CsSbS2 in R3m, rhombohedral by HSE06 -> V/N 29.2 Å³ per atom; vs lab value: CsSbS2 (P21/c): volume 32.64 Å³/atom (diffraction)
Au3Pd3Mo2 in Pmmn, orthorhombic, (2+2) SL by PET-OMat-S (machine-learned potential) -> modulus of rigidity (Hill average) 56.70 GPa, E_Hill 154.2 GPa, ν_H 0.360, v_L (polycrystal) 4.272 km s⁻¹, transverse elastic wave velocity in the polycrystal 2.000 km s⁻¹, Debye temperature derived from elastic moduli 265.2 K